DFT results

compound, space group, case, theory, remark, result, experiment
ZrHfCN, P3m1, -, PBE, -, electronic density of states near the Fermi level (within about 0.4 eV) 0.315 states/eV per atom; shear modulus (VRH average) 141.6 GPa; Young's modulus (Voigt–Reuss–Hill average) 353.3 GPa; stiffness matrix element C11 454.2 GPa; stiffness matrix element C12 147.7 GPa; stiffness matrix element C13 91.08 GPa, -
Y-V-Al compound YVAl6, I4mm, -, PBEsol, -, stiffness matrix element C33 184.0 GPa; stiffness matrix element C44 78.06 GPa; polycrystalline Poisson's ratio ν (Hill average) 0.191; polycrystalline longitudinal sound velocity 7.284 km/s; S-wave velocity of the polycrystalline material 4.503 km/s; θD^el 577.6 K, -
CSi7, P-4m2, "neutral Si-site vacancy (VSi) (site 2 of 4), C-rich limit, 32-atom supercell", PBE, doubtful: it includes the strain energy of another functional's geometry, ΔEf 2.62 eV, -
Ge2N2O, Cmc21, "(010) surface, 5.8 Å film", PBEsol, doubtful: it includes the strain energy of another functional's geometry, specific surface energy 1.57 J/m², -
Be-Li compound Be2Li, Fd-3m, "neutral Li-site vacancy (VLi), 48-atom supercell", PW91, -, electronic density of states near the Fermi level (within about 0.4 eV) 0.272 states/eV per atom, -
chalcopyrite ZnGeP2, I-42d, "(110) surface, 3.9 Å film", PBE+D3, -, IP 5.68 eV, -
half-Heusler CoTaSb, -, "(110) slab, t_film = 8.4 Å", PBE, -, specific surface energy 0.99 J/m², -
sphalerite-type cadmium selenide, -, "(110) slab, t_film = 12.9 Å", PBEsol, -, conduction band minimum below the vacuum level 4.58 eV, "CdSe (hexagonal, P63mc): electron affinity 4.95 eV"
Sn2GeSe6, C2/m, "2D sheet, number of layers: 1", HSE06@PBE, -, calculated minimum direct energy gap 0.999 eV, -
KLuF4, R-3m, "(11-20) surface, 3.9 Å film", HSE06@PBE, -, conduction band minimum below the vacuum level 1.11 eV, -
SnTiS3Se, P3m1, "Ta-on-Ti substitution (TaTi), site fraction 1/4", SevenNet-0 (machine-learned potential), doubtful: it includes the strain energy of another functional's geometry, substitution energy E_sub 0.79 eV, -
Mn3Fe3Co2, P-4m2, -, PBEsol, doubtful, electronic density of states near the Fermi level (within about 0.4 eV) 1.084 states/eV per atom; near-EF spin polarization 26.92 %; maximum site-projected spin moment 2.505 μB, -
silicon, -, "neutral Si self-interstitial (Si_i), 54-atom supercell", GFN1-xTB (tight binding), -, calculated largest spacing between adjacent energy levels near the Fermi level 0.468 eV; calculated electronic gap between occupied and empty levels 0.000 eV, "undoped Si (cubic, Fd-3m): band gap 1.12 eV (298 K)"
Ga6P3As2Sb, P3m1, "neutral Ga-site vacancy (VGa) (next to 1 As and 3 P), 36-atom supercell", PBE, doubtful, total spin moment per cell 0.332 μB; maximum site-projected spin moment 0.039 μB, -
Hf-Ti-Au-Zn compound Hf3TiAuZn, Cm, -, WC, -, electronic density of states near the Fermi level (within about 0.4 eV) 0.651 states/eV per atom, -
alpha-GeSe, Pnma, "sheet, 1 layer", HSE06@PBE, -, conduction band minimum below the vacuum level 3.19 eV, GeSe (Pnma): electron affinity 4.27 eV (ionisation energy less the band gap)